{"formula": "InGaZnO4", "sg": "R3m", "case": "at 2.5 GPa", "xc": "DD-r2SCANH", "calculated minimum direct energy gap [eV]": 4.108, "measured": "InGaZnO4 (R-3m) at ambient pressure: band gap = 3.27 eV (powder, optical gap)"}
{"formula": "Ba2In2O5", "sg": "P21/c, #14", "xc": "DFT-LDA", "hole effective mass m_h* harmonically averaged over directions [m_e]": 1.862}
{"formula": "C", "sg": "Fd-3m", "xc": "DFT-LDA", "average ε_∞": 5.766, "long-wavelength refractive index n_∞ averaged over polarisation directions": 2.401, "birefringence (n_e − n_o)": 0.000, "measured": "electronic permittivity = 5.7 (diamond, from n squared), refractive index = 2.417 (diamond, visible light); C (graphite, P63/mmc): size of the birefringence = 0.5 (single crystal)"}
{"formula": "BeOsSi", "sg": "I4mm, #107", "xc": "DFT (PBEsol)", "remark": "without LO-TO splitting", "maximum zone-center phonon frequency (no LO-TO splitting) [1/cm]": 581}